barium copper manganese fluoride BaCuMnF7 (C2/c); DFT-r2SCAN; maximum local spin moment: 3.730 Bohr magnetons
Tl6NbAsSe8 (P-43m), -3% (001) biaxial strain, out-of-plane dimension fixed; DFT-PBE; harmonic average of the effective mass of holes over crystal directions: 0.798 m_e; energy difference ΔE with respect to the unstrained lattice: 8.843 meV atom⁻¹; direction-averaged in-plane stress σip (positive for tension): -1.496 GPa
tetragonal AgI (P4/nmm), +3% biaxial strain in the (001) plane, other dimensions held; GFN1-xTB (tight binding) (remark: doubtful: it relaxed to a cell whose proportions differ from the given one's by over 8%; without LO-TO splitting); highest phonon wavenumber at q = 0 (without LO–TO splitting): 130 1/cm; vs measured: AgI (P63mc): highest zone-centre phonon = 112 cm⁻¹ (nanostructure, Raman scattering)
ruthenium germanide RuGe (P2_13), at the lattice parameters of CoGe; DFT-PBE; theoretical VBM–CBM gap: 0.16 eV; vs measured: unstrained RuGe (B20 cubic, P213): band gap = 0.15 eV (ceramic, electrical resistivity)
InAlPBi (Pmm2); DFT-r2SCAN; formation energy: -0.18 eV atom⁻¹
molybdenum rhenium sulfide MoReS4, sheet, biaxial in-plane strain ε = +3%; DFT (LDA); near-Fermi-level density of states (DOS, window half-width ≈ 0.2 eV): 0.572 states/eV per atom; energy difference ΔE with respect to the unstrained lattice: 17.51 meV atom⁻¹; mean in-plane 2D stress (positive = tensile): 2.764 N/m
SbSI (P2_1/m), uniaxially strained by -1% along [100]; HSE06@PBE; theoretical Eg (direct): 2.081 eV; vs measured: unstrained SbSI (phase not stated): smallest direct gap = 2.03 eV (thermoabsorption)
Li3Au intermetallic (Fm-3m); MACE-MPA-0 (machine-learned potential); shear modulus (VRH average): 12.20 GPa; E_Hill: 32.66 GPa; elastic stiffness coefficient c11: 36.46 GPa; elastic stiffness coefficient c12: 32.51 GPa; elastic stiffness coefficient c44: 31.82 GPa; Poisson's ratio νH in the Hill approximation: 0.339
Al4SeS3 (P3m1), on the lattice of Ga4SeS3; DFT-r2SCAN; average electron effective mass: 0.48 m_e
HfZrGe2O8 (I-4), +2% biaxial strain parallel to (001); DFT-PBE; a: 4.997 Å; c-axis length: 10.47 Å; calculated density: 6.896 g/cm^3; mean NN distance: 1.873 Å; shortest center-to-vertex distance in the Zr coordination polyhedron: 2.190 Å; maximum first-shell Zr–neighbour separation r_max: 2.280 Å
vanadium zirconium niobium silicide VZr2NbSi4 (Pmm2); LAK (remark: doubtful: it includes the strain energy of another functional's geometry); formation energy: -0.28 eV atom⁻¹
Ge4NH4Br, sheet; DFT-PBE; theoretical VBM–CBM gap: 1.32 eV
GeBi2Te4, sheet, biaxial in-plane strain ε = +3%; DFT-PBE (remark: doubtful); IP: 5.42 eV
strontium hafnium titanium oxide Sr2HfTiO6 (P4/mmm), +3% biaxial strain parallel to (001); RPBE; energy difference ΔE with respect to the unstrained lattice: 23.68 meV atom⁻¹; direction-averaged in-plane stress σip (positive for tension): 8.788 GPa
Ti3Hf2C2N3 (I4/mmm), +0.8% biaxial strain parallel to (001); PET-OMat-S (machine-learned potential); energy difference ΔE with respect to the unstrained lattice: 2.373 meV atom⁻¹; direction-averaged in-plane stress σip (positive for tension): 4.283 GPa
scandium gallium oxide ScGaO3 (Pm-3m); SevenNet-0 (machine-learned potential); elastic stiffness coefficient c11: 227.9 GPa; elastic stiffness coefficient c12: 63.39 GPa; elastic stiffness coefficient c44: -3.74 GPa
W3MoS2Se6 (Pm), uniaxially strained by -1.5% along [010]; HSE06@PBE; theoretical VBM–CBM gap: 1.28 eV
MnCo3 (P4/mmm), +2% biaxial strain in the (001) plane; r2SCAN+rVV10; near-Fermi-level density of states (DOS, window half-width ≈ 0.2 eV): 0.789 states/eV per atom; mean magnitude of the group velocity on the Fermi surface: 2.825 10⁵ m/s; spin polarization near the Fermi level: -62.82 %; maximum local spin moment: 3.357 Bohr magnetons; vs measured: unstrained Co0.75Mn0.25 (alloy, Fm-3m): ordered moment = 0.6 μB (for Co, average moment)
molybdenum oxide MoO3, sheet, biaxial in-plane strain ε = +3%; DFT-PBEsol; average electron effective mass: 0.95 m_e
BN (P63/mmc); HSE03; theoretical Eg (direct): 4.690 eV; vs measured: BN (hexagonal layered, P63/mmc): smallest direct gap = 6.36 eV (film, 300 K, photocurrent excitation spectroscopy)
L12 ZnPt3; DFT-PBEsol; volume per atom: 14.6 Å^3/atom; vs measured: volume = 14.75 Å³/atom (diffraction)
Li2MgPb intermetallic (Fm-3m); DFT (LDA); formation energy: -0.34 eV atom⁻¹
Hg3Bi2S2Cl8 (C2/m), -1% biaxial strain parallel to (001); r2SCAN+D3(BJ); a: 12.90 Å; b: 7.352 Å; c-axis length: 9.329 Å; calculated density: 5.734 g/cm^3; mean NN distance: 2.585 Å; shortest center-to-vertex distance in the Bi coordination polyhedron: 2.609 Å; vs measured: Hg3Bi2S2Cl8 (C2/m): a = 12.938, b = 7.383, c = 9.261 Å (on the paper's own axes); unstrained Hg3Bi2S2Cl8 (monoclinic): density = 5.744 g/cm³ (X-ray density)
BaAl4 intermetallic (I4/mmm); optB88-vdW; near-Fermi-level density of states (DOS, window half-width ≈ 0.2 eV): 0.260 states/eV per atom
manganese cobalt nickel antimonide Mn2CoNiSb2 (R3m), at 12 GPa; DFT-PBEsol; volume per atom: 14.8 Å^3/atom
scandium gallium nitride Sc5GaN6 (C2/m), at the lattice parameters of Sc5InN6; RPBE; average electron effective mass: 0.30 m_e
rutile WO2 (P4_2/mnm), -2% biaxial strain parallel to (110); optB88-vdW; theoretical VBM–CBM gap: 0.00 eV
tantalum niobium nitride TaNbN2 (P-6m2), +1% biaxial strain parallel to (11-20); DFT-PBE; a: 2.994 Å; c-axis length: 5.654 Å; calculated density: 11.52 g/cm^3; mean NN distance: 2.221 Å; shortest center-to-vertex distance in the N coordination polyhedron: 2.218 Å; maximum first-shell N–neighbour separation r_max: 2.242 Å
CaPb3 intermetallic (Pm-3m); CHGNet 0.3.0 (machine-learned potential); volume per atom: 30.9 Å^3/atom; vs measured: volume = 29.25 Å³/atom (diffraction)
cubic BaTiO3 (Pm-3m); WC; harmonic average of the effective mass of holes over crystal directions: 1.127 m_e
Hf2Sn2S7Se (Cm), +2% uniaxial strain along [001]; SevenNet-l3i5 (machine-learned potential); energy difference ΔE with respect to the unstrained lattice: 1.498 meV atom⁻¹; axial stress under uniaxial loading (tensile positive): 0.957 GPa
alpha-PbF2 (Pnma), +3.6% biaxial strain parallel to (001); DFT-PBEsol (remark: without LO-TO splitting); highest phonon wavenumber at q = 0 (without LO–TO splitting): 341 1/cm; vs measured: unstrained PbF2 (Fm-3m): highest zone-centre phonon = 257 cm⁻¹ (300 K, Raman scattering)